K2PtS2 (#36), external pressure of 3 GPa by vdW-DF3-opt1 → cell volume per atom 22.5 Å^3/atom; vs measured: K2PtS2 (Immm) at ambient pressure: volume = 23.82 Å³/atom (diffraction)
B4GaN3P2 (#8) by r2SCAN → lowest zone-center optical phonon frequency (negative if imaginary) -91.39 cm-1
AlN4Y3 (#166), lattice parameters set to Sc3AlN4 values by r2SCAN → mean NN distance 2.179 Å, ⟨dNN⟩ (Y site, 6-fold coordination) 2.254 Å
RbKLaYO4 (P2/m) by LDA → E_form -2.97 eV/atom
Cd2CsP2Rb (#164) by r2SCAN → computed Eg (direct) 0.651 eV
AgHf2Pd (#123) by rev-vdW-DF2 → E_form -0.33 eV/atom
Ca2PPt (#38) by r2SCAN → electrical resistivity at 300 K 88.3 μΩ·cm
MgZr2 (#139) by HSE06 → computed bandgap energy 0.00 eV
F6In2MnZn (#225) by DSH → computed bandgap energy 4.56 eV
CuV7 (#229) by MACE-MPA-0 (machine-learned potential) → lowest zone-center optical phonon frequency (negative if imaginary) 110.0 cm-1
Ba2HfSe4 (#139), (001) in-plane biaxial strain of +1.5% by HSE06 (remark: without LO-TO splitting) → highest Γ-point phonon frequency 211 cm-1
Al2InN3 (#156), external pressure of 4.5 GPa by r2SCAN → lattice constant a 3.199 Å, unit-cell parameter c 7.970 Å, density ρ 4.955 g/cm^3, mean NN distance 1.904 Å, minimum first-shell distance around Al 1.839 Å, d_max from Al to its first coordination shell 1.941 Å
Cs3F6Sb (#146) by r2SCAN (remark: doubtful) → hole effective mass mh* harmonically averaged over directions 4.641 m_0
ScPt5S (P4/mmm) by PBEsol → elastic tensor component C33 266.1 GPa, elastic tensor component C44 47.77 GPa, Hill-averaged Poisson ratio 0.374, longitudinal sound velocity vl (polycrystalline) 4.177 km/s, vt (polycrystal) 1.873 km/s, Debye temperature from elastic constants 251.8 K
STi (#187), +0.75% [1-100]/[0001] shear strain by PBEsol → lowest zone-center optical phonon frequency (negative if imaginary) 344.5 cm-1
ordered BaSe0.25Te0.75 (#47) by HISS+SOC → computed bandgap energy 2.31 eV